PuB2C (R-3m): theory against experiment

### Debye temperature
| source | value | notes |
|---|---|---|
| r²SCAN | 512 K | calculated |
| expt. | 390 K | ThB2C-type rhombohedral, calorimetric, relaxation calorimetry |

### Band gap
| source | value | notes |
|---|---|---|
| SOGGA | 0.00 eV | calculated |
| r²SCAN | 0.00 eV | calculated |
| PBEsol | 0.00 eV | calculated |
| PBEsol+SOC | 0.00 eV | calculated |
| LDA | 0.00 eV | calculated |
| HSE06 | 0.00 eV | calculated |
| expt. | 0 eV | a metal, no gap |

### Lattice constant a
| source | value | notes |
|---|---|---|
| PBEsol | 6.528 Å | calculated |
| expt. | 6.509 Å | ThB2C-type rhombohedral, single crystal, 295 K, hexagonal setting, single-crystal X-ray diffraction |

### Lattice constant c
| source | value | notes |
|---|---|---|
| PBEsol | 10.61 Å | calculated |
| expt. | 10.818 Å | ThB2C-type rhombohedral, single crystal, 295 K, hexagonal setting, single-crystal X-ray diffraction |